DFT results

NbTiBaNaO6 (F-43m, No. 216) was studied in WC (remark: doubtful: it includes the strain energy of another functional's geometry), where its E_form equals -2.87 eV per atom.
Within PET-OMat-S (machine-learned potential), kesterite ZnAg2SiSe4 (remark: without LO-TO splitting) is found to have an ω_max(Γ) of 374 cm^-1.
Within DFT (PBE), MoSiC2 (R3m, No. 160) is found to have an atomic volume of 11.7 Å³/atom.
Within DFT (PBEsol), a 2D sheet of GaInSe2 (on the lattice of InGaS2) (remark: doubtful) is found to have a valence band maximum below the vacuum level of 5.60 eV.
Within r2SCAN meta-GGA, Cs4As3Cl3 (Cm) (+1% biaxial strain in the (001) plane) is found to have a distance from chlorine to the furthest atom in its first coordination sphere of 3.660 Å.
Within PET-OMat-S (machine-learned potential), PdNa2I6 (I4/mmm, No. 139) (remark: without LO-TO splitting) is found to have an ω_max(Γ) of 208 cm^-1.
Hf3Co2Si3 (Cmcm) (+1% biaxial strain in the (001) plane) was studied in PW91, where its N(E) within ~0.4 eV of E_F equals 0.717 states/eV per atom.
Within revTPSS, PbSi2CGe2 (P3m1, No. 156) is found to have a calculated bandgap of 0.00 eV.
Al3NiPtMo (Amm2, No. 38) (+1.2% uniaxial strain along [100]) was studied in r2SCAN meta-GGA, where its atomic volume equals 13.9 Å³/atom.
Within DFT (PBE), Cd2RbCsF6 (Fm-3m, No. 225) (-2% uniaxial strain along [111]) is found to have an atomic volume of 18.5 Å³/atom.
Within DFT (PBEsol), W2NbC2N (P3m1, No. 156) (+3% biaxial strain in the (0001) plane) is found to have a N(E) within ~0.2 eV of E_F of 0.252 states/eV per atom.
Within DFT (PBE), PdPtCo2 (Cmmm, No. 65) (spins ferromagnetic) is found to have a N(E) within ~0.4 eV of E_F of 1.234 states/eV per atom, a spin polarization near the Fermi level of -67.82 % and a maximum site-projected spin moment of 1.907 μB.
TiCo3Al2 (P-3m1) was studied in EAM (force field), where its atomic volume equals 13.6 Å³/atom.
Within DFT-LDA, Cd2Zn3SeTe4 (Imm2) is found to have a density of 5.937 g/cm^3, an average nearest-neighbor distance of 2.612 Å, an a-axis length of 4.298 Å, a lattice parameter b of 4.315 Å, a c lattice constant of 30.47 Å and a Cd-site bond length averaged over the 4 nearest neighbours of 2.721 Å.
Within DFT (PBE), AlScN2 (C2/m, No. 12) is found to have a calculated E_g^dir of 1.258 eV.
Within PET-OMat-S (machine-learned potential), InGaBi2 (P4/mmm) (remark: doubtful: it relaxed to a cell whose proportions differ from the given one's by over 8%) is found to have an atomic volume of 28.4 Å³/atom.
GeSiN2O (P21, No. 4) (+3% biaxial strain in the (100) plane) was studied in PBEsol+D3(BJ), where its calculated bandgap equals 3.13 eV.
Within GFN1-xTB (tight binding), W4S3Se5 (P3m1, No. 156) (+2% biaxial strain in the (0001) plane, other dimensions held) is found to have an average electron effective mass of 0.54 mₑ.
Within DFT (PBEsol), SiGe5P8 (Pm, No. 6) is found to have an E_form of 0.20 eV per atom.
AlIn5N6 (Cm, No. 8) was studied in DFT (PBEsol), where its density equals 6.512 g/cm^3, its average nearest-neighbor distance equals 2.065 Å, its a-axis length equals 12.73 Å, its lattice parameter b equals 3.455 Å, its c lattice constant equals 8.225 Å and its lattice angle β of the conventional cell equals 105.0 degrees.
antiperovskite AlTi3C (at 6 GPa) was studied in DFT (PBE), where its atomic volume equals 14.1 Å³/atom.
Within HSE06 hybrid DFT, RuTiBa2O6 (Fm-3m, No. 225) is found to have a net spin moment of 0.20 μB/atom.
Within r2SCAN meta-GGA, AuCu3-type Sn3Y is found to have an E_form of -0.41 eV per atom. In experiments on it, the formation enthalpy is -209.2 kJ/mol (calorimetry).
GaCu2InO4 (P-3m1) was studied in DFT (PBE), where its lowest optical-branch frequency at the BZ center (negative for an imaginary mode) equals 44.01 cm^-1.